According to DFT (r2SCAN), Y₂NiGe₆ [Amm2] has a magnetic moment per atom of 0.00 μ_B/atom.
At the DFT (r2SCAN) level, Ti₃CdC₂ MAX phase shows a magnetic moment per atom of 0.00 μ_B/atom.
At the DFT (r2SCAN) level, a (103) slab of SrMg₅Al₂ [Immm] shows a WF of 3.83 eV.
At the derived from Berry phases for the Born charges (r²SCAN+U) level, beta-manganese(II) pyrovanadate shows a largest principal value of Z*(V) of 6.59 e.
At the hybrid DFT (HSE06) level, Tl₃GeTe₃ [P1̄] shows a computed band gap of 1.02 eV.
At the r²SCAN+U level, CuTi₂O₂(PO₄)₂ [P2₁/c] (remark: the magnetic order is undecided) shows a maximum local magnetic moment of 0.70 μ_B, a μ_0M_s of 0.07 T and a ferromagnetic stabilization energy relative to the lowest competing magnetic order of -1 meV per magnetic atom.
According to DFT-PBEsol, Zr5Sn3 [P63/mcm] has a formation energy from the elements of -0.63 eV/atom. In experiments on it, the formation enthalpy is -569.6 kJ/mol (direct synthesis calorimetry).
According to r²SCAN+rVV10, a (100) slab of Zn₅TeSe₄ [I4̄m2] has a specific surface energy of 0.51 J/m2.
At the phonons at Γ and the response to a field (r²SCAN) level, half-Heusler ZrCoSb [F-43m] shows a static dielectric constant used in AMSET of 26.3 and a polar phonon effective energy ħω_eff of 36 meV.
At the perturbation theory (r²SCAN) level, ZnBe₂Se₃ [Cc] shows a high-frequency dielectric constant used as input to AMSET of 5.9.
According to r²SCAN+rVV10, Ga₅N₃S₃ [Pmm2] has a magnetic moment per atom of 0.00 μ_B/atom.
At the r²SCAN, harmonic level, SmNbB₄ [P6/mmm] shows a minimum optical phonon frequency at q = 0 (r2SCAN, imaginary given as negative) of 161 cm^-1, a maximum Γ-point phonon frequency ω_max (r²SCAN, no non-analytic term correction) of 749 cm^-1, a lowest r2SCAN phonon frequency at zone-boundary points q = G/2 (negative if imaginary) of 106 cm^-1, a largest imaginary phonon frequency (r2SCAN, given as negative, 0 if none) of 0 cm^-1, a maximum phonon frequency (r2SCAN) of 767 cm^-1 and an avg. phonon freq. (DFT, r2SCAN) of 458 cm^-1.